Computed values

According to MACE-MPA-0 (machine-learned potential), an ultrathin sheet of GeSb2Te4 (uniaxial strain εxx = -2%, x ∥ shortest lattice vector) has an energy relative to the unstrained cell of 1.674 meV/atom and a uniaxial stress, positive in tension of -1.188 N/m. According to MN15, β-Mn2V2O7 has a volume of 12.7 Å³/atom. Experimentally, it has a volume of 12.85 Å³/atom (diffraction). According to OFR2, La2HfSn2 [Immm, no. 71] (remark: doubtful: it includes the strain energy of another functional's geometry) has a formation energy of -0.60 eV/atom. At the HSE06 hybrid DFT level, LiTaO2 [P63/mmc, no. 194] shows a calculated smallest direct gap of 2.726 eV and a hole mass (harmonic mean over directions) of 0.625 m_e. At the r²SCAN0 level, CS14 [R-3m, no. 166] (at 1.5 GPa) shows a calculated smallest direct gap of 4.307 eV. At the HSE06+D3 level, Ga6Al2Se5S3 [P3m1, no. 156] (at 1 GPa) shows a lattice constant a of 3.666 Å, a lattice constant c of 31.58 Å, a density of 4.352 g/cm³, a mean distance to the nearest neighbour of 2.395 Å, a shortest distance from Al to its first shell of neighbours of 2.328 Å and a longest distance from Al to its first shell of neighbours of 2.494 Å. According to mBEEF, Ti2CoIrGe2 [Pmc21, no. 26] has a density of states within about 0.4 eV of the Fermi level of 0.688 states/eV per atom. At the r²SCAN+D3(BJ) level, C12H16Cl2AuN4O2 [P-1, no. 2] shows a density of 2.319 g/cm³, a mean distance to the nearest neighbour of 1.243 Å, a lattice constant a of 3.798 Å, a lattice constant b of 7.918 Å, a lattice constant c of 12.44 Å and a mean distance from the Au site to its 2 nearest neighbours of 2.099 Å. According to MACE-MPA-0 (machine-learned potential), Cu2MnSiS3Se [Cm, no. 8] (lattice parameters set to Cu2CdSiS3Se values) has a bulk modulus of 54 GPa. According to r²SCAN+SOC, PdO2F [C2221, no. 20] (under biaxial strain of +1.5% in the (010) plane) has a volume of 11.8 Å³/atom. According to HSE06 hybrid DFT, Pd2Ni [I4/mmm, no. 139] (magnetic ordering: ferromagnetic) (remark: doubtful: the run may have ended in a false, metastable or unconverged electronic or spin state) has a density of states within about 0.4 eV of the Fermi level of 0.312 states/eV per atom, a spin polarisation near the Fermi level of -34.88 % and a largest spin moment on one atom of 1.322 μB. According to r²SCAN+D3(BJ), ZnGa2Se4 [R3m, no. 160] has a density of states within about 0.2 eV of the Fermi level of 0.090 states/eV per atom. At the HSE06 hybrid DFT level, RbGeCl3 [R-3, no. 148] shows a formation energy of -1.35 eV/atom. At the r²SCAN+D3(BJ)-ATM level, HfTiTa2Se2Te6 [P1, no. 1] shows a density of states within about 0.4 eV of the Fermi level of 0.517 states/eV per atom. According to revM06, Cd3Zn2Te4Se [Cm, no. 8] has a calculated smallest direct gap of 2.882 eV. According to SevenNet-l3i5 (machine-learned potential), Ba4GeTeIBr [Imma, no. 74] (Imma atomic arrangement with 100% mixed pairs) has a bulk modulus of 22 GPa.